Q: What does PBE0@PBE give for trigonal W3MoSSe7 in P3m1, trigonal (+2% biaxial strain in the (0001) plane)?
A: The theoretical band gap is 1.7 eV.

Q: What does SevenNet-l3i5 (machine-learned potential) give for rock-salt titanium mononitride (-1% uniaxial strain along [001]) (remark: without LO-TO splitting)?
A: The top optical phonon is 516 cm-1.

Task: estimate the DFT (PBE) result for BaSrRu2O6 in Amm2 (+1.5% biaxial strain in the (100) plane).
Answer: density of states within about 0.2 eV of the Fermi level 0.549 states/eV per atom, spin polarisation near the Fermi level -4.64 %, largest spin moment on one atom 0.351 μB, energy relative to the unstrained cell 4.635 meV/atom and mean in-plane stress, positive in tension 4.006 GPa

Task: estimate the DFT (PBE) result for cubic Cu3AgBr4 in P-43m, cubic (-1% biaxial strain in the (001) plane).
Answer: volume 25 Å³/atom

Task: estimate the DFT-LDA result for rhombohedral Sb4SeTe5 in R-3m, rhombohedral (-2.25% biaxial strain in the (001) plane).
Answer: volume 30 Å³/atom

Q: What does DFT (PBE) give for trigonal Tl2As2TiS6 in P-3, trigonal?
A: The lowest optical phonon at the zone centre (negative if imaginary) is 32.62 cm⁻¹.

Task: estimate the DFT (PBE) result for cubic silver monofluoride in Pm-3m, cubic (-2% biaxial strain in the (001) plane).
Answer: energy relative to the unstrained cell 3.733 meV/atom and mean in-plane stress, positive in tension -1.855 GPa

Q: What does DFT (PBEsol) give for orthorhombic InAlN2 in Pna21, orthorhombic (remark: doubtful: it includes the strain energy of another functional's geometry)?
A: The energy of formation is -0.8 eV/atom.

Task: estimate the PET-OMAD-S (machine-learned potential) result for orthorhombic InGaAsP in Pmm2, orthorhombic.
Answer: shear modulus (Hill average) 32.10 GPa, Young's modulus (Hill average) 82.54 GPa, Poisson's ratio (Hill average) 0.285, Vickers hardness (empirical estimate) 4.848 GPa, longitudinal speed of sound in a polycrystal 4.613 km/s and transverse speed of sound in a polycrystal 2.528 km/s

Q: What does DFT (PBEsol) give for tetragonal Sr2ZrSnO6 in I4/m, tetragonal (+0.75% biaxial strain in the (001) plane)?
A: The volume is 14 Å³/atom.

Task: estimate the CHGNet 0.3.0 (machine-learned potential) result for tetragonal In2GaScN4 in I-4, tetragonal (+2.4% biaxial strain in the (100) plane).
Answer: energy relative to the unstrained cell 3.404 meV/atom and mean in-plane stress, positive in tension 1.618 GPa

Measurements on unstrained K2Te3 (Pnma) find a volume of 37.70 Å³/atom (diffraction).
Q: What does PET-OMat-S (machine-learned potential) give for K2Te3 in Pnma (+0.75% biaxial strain in the (001) plane)?
A: The volume is 40 Å³/atom.

Task: estimate the optB88-vdW result for Zn3S2Se in P3m1.
Answer: mean electron mass 0.14 m_e

Experimentally, HfSiO4 (amorphous) has a band gap of 6.0 eV.
Task: estimate the PBE0+D3(BJ)-ATM result for hexagonal hafnium orthosilicate in P63mc, hexagonal.
Answer: theoretical band gap 7.1 eV

Q: What does rVV10 give for orthorhombic WCoSi in Pnma, orthorhombic?
A: The volume is 13 Å³/atom.

Task: estimate the PET-OMat-S (machine-learned potential) result for half-Heusler ErNiSb in F-43m, cubic (-1.5% biaxial strain in the (001) plane).
Answer: energy relative to the unstrained cell 6.547 meV/atom and mean in-plane stress, positive in tension -3.509 GPa